DFT results

formula	symmetry	case	theory	average volume per atom [Å3/atom]	measured
SO4Cl2	C2, No. 5	-	vdW-DF3-opt2	19	-
SmNi2Sb2	P4/nmm	-	r²SCAN	19	-
Rb6OSe2	P-3m1, No. 164	-	r²SCAN+rVV10	32	-
BaB4O7	P2/c, No. 13	-	r²SCAN	13	-
Na2LuAgO3	P4/mmm, No. 123	-	r²SCAN	13	-
Ca3Ni4In4	I-43m, No. 217	-	r²SCAN	21	-
Ge2BrCl3	P21, No. 4	-	optB88-vdW	27	-
Sn3(PO4)2	P21/c, No. 14	-	r²SCAN+rVV10	16	volume 16.85 Å³/atom (diffraction)
antifluorite Be2B	-	-	r²SCAN	8	volume 8.49 Å³/atom (diffraction)
Mg5Ga3	I4/mcm, No. 140	-	r²SCAN	20	-
Heusler Cu2ZrAl	-	-	r²SCAN	15	-
CsNaBe2Cl6	P1	-	r²SCAN+rVV10	26	-
Ba2Bi	R-3m, No. 166	no spin	r²SCAN+rVV10	62	-
ThZnGa	Immm, No. 71	-	r²SCAN+rVV10	22	-
Li2CeBr6	P-31m, No. 162	-	r²SCAN+rVV10	28	-
2H-MoSe2	P63/mmc, No. 194	-	r²SCAN+D4	21	-
BaInGeH	P3m1, No. 156	-	HSE	24	-
LiGeCl3	P63, No. 173	-	r²SCAN	25	-
Ru2PtBe	P4mm, No. 99	-	GGA-PBEsol	12	-
Ca3CrN4	P-421c	-	r²SCAN	14	-
DyAlO3	P63/mmc, No. 194	-	r²SCAN	12	-
YAgTe2	P3m1, No. 156	-	HSE	32	-
NaLa3Zn4I2	R-3m, No. 166	-	r²SCAN	28	-
ThPb	I41/amd, No. 141	-	r²SCAN+rVV10	30	volume 29.15 Å³/atom (diffraction)
K3Cl2F5	P-3m1, No. 164	-	HSE	22	-
SrPtCl6	R-3m, No. 166	-	r²SCAN+D3	26	-
TiCu2Si2	I4/mmm, No. 139	-	r²SCAN+rVV10	13	-
LaAcI2	P-3m1, No. 164	-	r²SCAN	36	-
Zr2BN	Cmcm, No. 63	-	r²SCAN	13	-
NaLiSO4	I-4, No. 82	-	HSE	12	NaLiSO4 (P31c): volume 11.83 Å³/atom (296 K, diffraction)
BaIrSb	I41md, No. 109	-	r²SCAN	29	-
Zr3P2Te2	R-3m, No. 166	-	r²SCAN+rVV10	23	-